First-principles data

Q: What does evGW@r²SCAN give for K2TlPO4 (Imm2, orthorhombic)?
A: The calculated smallest direct gap is 6.494 eV.

Task: estimate the r²SCAN result for LaPdSi (I4_1md, tetragonal) (+1.5% uniaxial strain along [110]).
Answer: density of states within about 0.2 eV of the Fermi level 0.581 states/eV per atom, energy relative to the unstrained cell 1.293 meV/atom and uniaxial stress, positive in tension 1.267 GPa

Q: What does PBEsol give for Al2NP (Pmc2_1, orthorhombic)?
A: The energy of formation is -0.87 eV per atom.

Q: What does PBEsol give for Cu4Ni2Sn3Sb3 (R32, rhombohedral) (+3% biaxial strain in the (11-20) plane) (remark: doubtful)?
A: The energy relative to the unstrained cell is 13.76 meV/atom.

Q: What does LDA give for InGa2Te2Se (Cm, monoclinic)?
A: The mean electron mass is 0.17 electron masses.

Task: estimate the r²SCAN+SOC result for TiNb3C3 (R3m, rhombohedral).
Answer: volume 12.3 Å³ per atom

Task: estimate the SevenNet-l3i5+D3(BJ) (machine-learned potential) result for InAlO3 (Cmc2_1, orthorhombic) (remark: without LO-TO splitting).
Answer: top optical phonon 783 cm⁻¹

Task: estimate the PBEsol result for RhNi2Ag3 (P4/mmm).
Answer: elastic constant C13 143.4 GPa, elastic constant C33 199.7 GPa, elastic constant C44 83.16 GPa, largest spin moment on one atom 0.511 μB, Poisson's ratio (Hill average) 0.348 and longitudinal speed of sound in a polycrystal 4.770 km/s

Q: What does r²SCAN give for SrLi4P2 (R-3m, rhombohedral)?
A: The lowest optical phonon at the zone centre (negative if imaginary) is 118.7 cm⁻¹.

Q: What does PBEsol give for CrMoSi4C6 (P3m1, trigonal)?
A: The volume is 10.8 Å³ per atom.

Q: What does r²SCAN give for half-Heusler MgAuSn?
A: The lowest optical phonon at the zone centre (negative if imaginary) is 131.2 cm⁻¹.

Task: estimate the r²SCAN+SOC result for In2PSb (P3m1).
Answer: volume 30.3 Å³ per atom

Task: estimate the r²SCAN result for zircon GdVO4.
Answer: volume 13.7 Å³ per atom
When it is measured, the volume is 13.86 Å³/atom (293 K, diffraction).

Q: What does LDA give for TiPd3Zn2 (P4/mmm) (remark: doubtful: it includes the strain energy of another functional's geometry)?
A: The energy of formation is -0.64 eV per atom.

Q: What does SG4 give for Sc3RuPt2 (P4/mmm, tetragonal)?
A: The volume is 16.8 Å³ per atom.

Q: What does r²SCAN give for Mg6S3OSe2 (P1)?
A: The energy of formation is -1.73 eV per atom.

Task: estimate the HISS result for Hf2PdAu3 (P4mm, tetragonal).
Answer: density of states within about 0.4 eV of the Fermi level 0.177 states/eV per atom

Q: What does PBEsol give for B20 NiSi (P213)?
A: The volume is 11.2 Å³ per atom.
As measured, NiSi (Pnma) has a volume of 12.10 Å³/atom (diffraction).

Task: estimate the PET-MAD-S 1.6+D3(BJ) (machine-learned potential) result for Ca2SiTe4 (I-42m, tetragonal) (remark: without LO-TO splitting).
Answer: top optical phonon 364 cm⁻¹

Q: What does r²SCAN give for ordered Hf0.25Zr0.75Ag2 (Immm, orthorhombic) (remark: without LO-TO splitting)?
A: The top optical phonon is 196 cm⁻¹.

Q: What does SCAN+rVV10 give for InNbO4 (Cmmm)?
A: The energy of formation is -2.55 eV per atom.

Task: estimate the rVV10 result for InSe (I4/mmm, tetragonal).
Answer: energy of formation -0.45 eV per atom
Measurements on InSe (phase not stated) find a formation enthalpy of -118 kJ/mol, or -0.6115 eV/atom (powder, 298.15 K, uncertainty 13 kJ/mol, auxiliary data not documented, oxygen combustion calorimetry).

Task: estimate the HISS result for Sc3ZnO (P6_3/m, hexagonal).
Answer: density of states within about 0.2 eV of the Fermi level 0.823 states/eV per atom

Task: estimate the rev-vdW-DF2 result for LuOF (P2_1/c, monoclinic).
Answer: volume 13.3 Å³ per atom

Task: estimate the PET-MAD-S 1.6 (machine-learned potential) result for Cu2Si (P-62m, hexagonal).
Answer: volume 12.0 Å³ per atom

Task: estimate the SevenNet-l3i5 (machine-learned potential) result for ScTi (P-3m1) (4 + 4 superlattice).
Answer: energy of formation 0.02 eV per atom

Task: estimate the PBEsol0 result for stibnite Sb2S3 (+2% uniaxial strain along [001], other dimensions held).
Answer: calculated band gap 2.62 eV
In experiments on unstrained Sb2S3 (orthorhombic, Pnma), the band gap is 1.72 eV (298 K, direct).

Task: estimate the BEEF-vdW result for ordered In0.5Ga0.5P0.5As0.5 (P3m1, trigonal).
Answer: volume 25.5 Å³ per atom

Q: What does r²SCAN give for CsGeF3 (P21/m)?
A: The mean electronic relative permittivity is 2.322 and the long-wavelength refractive index (mean over directions) is 1.524.

Q: What does PBEsol give for ordered Cd0.5Hg0.5Se0.5Te0.5 (P3m1, trigonal)?
A: The lowest optical phonon at the zone centre (negative if imaginary) is 21.21 cm⁻¹.

Task: estimate the CAM-B3LYP result for Mg2LaTaO6 (R-3, rhombohedral).
Answer: calculated smallest direct gap 9.085 eV, shear modulus (Hill average) 85.68 GPa, Young's modulus (Hill average) 219.1 GPa, elastic constant C11 294.4 GPa, elastic constant C12 116.2 GPa and elastic constant C13 92.93 GPa

Q: What does LDA+U give for MnO (Cmc2_1, orthorhombic) (-1% biaxial strain in the (001) plane)?
A: The largest spin moment on one atom is 4.447 μB, the energy relative to the unstrained cell is 1.122 meV/atom and the mean in-plane stress, positive in tension is -1.300 GPa.
Experimentally, unstrained MnO (Fm-3m) has an ordered moment of 4.892 μB (for Mn, bulk).